compound; symmetry; system; functional; remark; result; experiment
Ga₆Al₂NP₇; Pm, no. 6; under biaxial strain of -0.8% in the (100) plane; HSE06@PBE; -; calculated bandgap energy 1.44 eV; -
AgInW2O8; P2/c; -2.4% biaxial strain in the (001) plane; PBE0@PBE; -; calculated direct band gap 4.524 eV; AgInW2O8 (P2/c): band gap 3.12 eV (nanostructure, UV-vis diffuse reflectance)
MgSnO₂; P2₁/m, no. 11; uniaxially strained by +0.5% along [010]; PBEsol; -; electron effective mass 0.65 m_0; -
GaInAsSb; R3m; -; PBE; -; volume 29.9 A^3/atom; -
TiTaO₄; Cmc2₁, no. 36; -; PBEsol; -; "N(E) within ~0.4 eV of E_F 0.329 states/eV per atom; DOS spin polarization near E_F 61.64 %; max. atomic spin moment m_s 0.806 μB"; -
h-tungstia; P6/mmm, no. 191; -; PET-MAD-S 1.6 (machine-learned potential); -; volume 14.9 A^3/atom; volume 14.99 Å³/atom (diffraction)
ZrTi₃O₈; C2/m, no. 12; under biaxial strain of -1% in the (001) plane; PET-MAD-S 1.6 (machine-learned potential); -; volume 10.9 A^3/atom; -
Al₂AsSb; P3m1, no. 156; uniaxially strained by +4.5% along [1-100]; PBE; -; "a-axis length 4.349 Å; c lattice constant 6.904 Å; crystallographic density D_x 3.790 g/cm3; mean NN distance 2.553 Å; minimum first-shell distance around Al 2.498 Å; longest Al–X distance (X = first-shell neighbor) 2.701 Å"; -
FeCoTe2; -; sheet, +1.5% biaxial strain in its plane; r2SCAN; doubtful; "N(E) within ~0.2 eV of E_F 0.483 states/eV per atom; E_strain 2.286 meV per atom; mean in-plane stress (σ_xx + σ_yy)/2 (negative in compression) 0.995 N/m"; -
dialuminum tritelluride (Al₂Te₃); R3, no. 146; shear strain of +3% between the [1-100] and [0001] directions; BLYP; -; calculated bandgap energy 0.62 eV; unstrained Al2Te3 (phase not stated): band gap 2.5 eV
wurtzite AlP; P63mc; on the lattice of GaP; GW (G0W0 from PBE); -; calculated direct band gap 3.320 eV; unstrained AlP (zincblende, F-43m): smallest direct gap 3.63 eV (at zone centre, extrapolated to 0 K)
Cd₄CCl₄; I4/mmm, no. 139; -; PBE; -; volume 20.0 A^3/atom; -
GeSi₃C₃Sn; Pmm2, no. 25; uniaxially strained by -1.5% along [100]; PET-MAD-S 1.6 (machine-learned potential); -; volume 13.4 A^3/atom; -
Hf₃TiC₄; P4/mmm, no. 123; -; PBEsol; -; ΔE_f -0.95 eV per atom; -
W₄Mo₃; Fmm2, no. 42; [010] axis strained by +2%, remaining dimensions unchanged; rSCAN; -; "N(E) within ~0.2 eV of E_F 0.475 states/eV per atom; E_strain 9.536 meV per atom; uniaxial stress (tension positive) 9.676 GPa"; -
yttrium orthotantalate (YTaO₄); P2₁, no. 4; under biaxial strain of +1% in the (001) plane; PET-OMat-S+D3(BJ) (machine-learned potential); -; volume 12.0 A^3/atom; unstrained YTaO4 (P2/c): volume 12.25 Å³/atom (diffraction)
InGa₂AlO₆; Cm, no. 8; (010) in-plane biaxial strain of +1.5%, no out-of-plane cell relaxation; SevenNet-l3i5 (machine-learned potential); -; "E_strain 5.384 meV per atom; average in-plane stress (σ_xx + σ_yy)/2 (tensile > 0) 4.802 GPa"; -
BaPbZr₂O₆; Pmm2, no. 25; under biaxial strain of -2% in the (001) plane; LDA; -; calculated bandgap energy 3.53 eV; -
molybdenum monoarsenide (MoAs); P6₃/mmc, no. 194; -; PBEsol; -; ΔE_f -0.25 eV per atom; -
wurtzite germanium carbide; P6₃mc, no. 186; -; GFN1-xTB (tight binding); -; volume 12.4 A^3/atom; -
BiSb₇Te₁₂; R3m, no. 160; under biaxial strain of -1% in the (0001) plane; PBE+D3(BJ); -; "a-axis length 8.490 Å; c lattice constant 30.18 Å; crystallographic density D_x 6.856 g/cm3; mean NN distance 3.021 Å; minimum first-shell distance around Bi 3.069 Å; longest Bi–X distance (X = first-shell neighbor) 3.183 Å"; -
TiP₂S₆; Fdd2, no. 43; -; LDA; doubtful: it relaxed to a cell whose proportions differ from the given one's by over 8%; ΔE_f -0.71 eV per atom; -
NiCr₂Se₄; Fd-3m, no. 227; uniaxially strained by -1.5% along [001]; MACE-MPA-0 (machine-learned potential); -; "E_strain 0.952 meV per atom; uniaxial stress (tension positive) -1.022 GPa"; -
Ni₃Cu₄; C2/m, no. 12; uniaxially strained by +1.5% along [010]; MEAM (force field); -; "E_strain 1.385 meV per atom; uniaxial stress (tension positive) 2.510 GPa"; -